PET-MAD-S 1.6 (machine-learned potential) gives AlGa$_3$N$_4$ (Cm) a ΔH$_f$ of -0.92 eV per atom.
DFT-LDA gives Cs2ZrF6 (P-3m1) a ΔH$_f$ of -3.66 eV per atom.
MACE-MPA-0 (machine-learned potential) gives arsenic at the sulfur position in Sn$_2$PtSSe$_5$ (P3m1) (1/4 substitution) (remark: doubtful: it includes the strain energy of another functional's geometry) a ΔE$_{sub}$ of -0.01 eV.
PET-OMat-S+D3(BJ) (machine-learned potential) predicts that Cd$_2$Hg$_3$Te$_5$ (R3m) has a Hill shear modulus of 12.53 GPa, an aggregate Young's modulus Y (VRH) of 34.02 GPa, a C11 of 61.29 GPa, a C12 of 31.55 GPa, a C13 of 27.20 GPa and a C33 of 65.15 GPa.
HSE06@PBE gives a two-dimensional crystal of 3R-MoS$_2$ (R3m) (2-layer-thick film) (remark: doubtful) a valence band maximum below the vacuum level of 5.53 eV. When MoS2 (2H monolayer, P63/mmc) is measured, the ionisation energy is 6.02 eV (monolayer, UPS).
r²SCAN gives a neutral La-on-Y antisite in LaYNi2C4 (Pmm2) (32-atom cell, from the pure elements) a formation energy of 0.27 eV.
GGA-PBEsol predicts that the (101) surface of theta-Al2Cu (I4/mcm) (5.6 Å film) has a surface energy γ of 1.30 J m⁻².
GGA-PBE predicts that the CrVO$_4$ (1 1 0) surface (I4$_1$md) (6.8 Å thick layer) has a valence band maximum below the vacuum level of 6.20 eV.
GGA-PBEsol predicts that phosphorus at the oxygen position (site 3 of 6) in Mg$_3$InGaO$_6$ (R3m) (1/18 substitution) has a calculated maximum gap around the Fermi energy of 1.256 eV and a calculated gap between the highest occupied and lowest unoccupied levels of 0.000 eV.
GGA-PBEsol predicts that boron at the carbon position in HfZrC$_2$ (R$\bar{3}$m) (1/32 substitution) (remark: doubtful: the k-mesh, or the interpolation on it, may be too coarse) has a near-Fermi-level density of states (DOS, window half-width ≈ 0.4 eV) of 0.126 states/eV per atom.
GGA-PBE predicts that lead at the sodium position (site 2 of 2) in Na$_2$TaNbO$_6$ (R3) (1/6 substitution) has a calculated maximum gap around the Fermi energy of 2.346 eV and a calculated gap between the highest occupied and lowest unoccupied levels of 0.000 eV.
GGA-PBE gives the 2H-AlP (10$\bar{1}$0) surface (6.7 Å thick layer) a valence band maximum below the vacuum level of 5.76 eV.
GGA-PBE gives the Ga$_2$PSb (11$\bar{2}$0) surface (P3m1) (4.1 Å thick layer) an E$_{vac}$ − E$_{CBM}$ of 3.77 eV.
PET-MAD-S 1.6+D3(BJ) (machine-learned potential) gives YSc4AlN6 (Pm) a ΔH$_f$ of -2.03 eV per atom.
PET-OMat-S+D3(BJ) (machine-learned potential) gives a two-dimensional crystal of InGaSe$_2$ (P3m1) (2-layer-thick film) a cleaving energy of 0.34 J m⁻².
PET-MAD-S 1.6 (machine-learned potential) predicts that AgCuAl (P3m1) has a ΔH$_f$ of 0.01 eV per atom.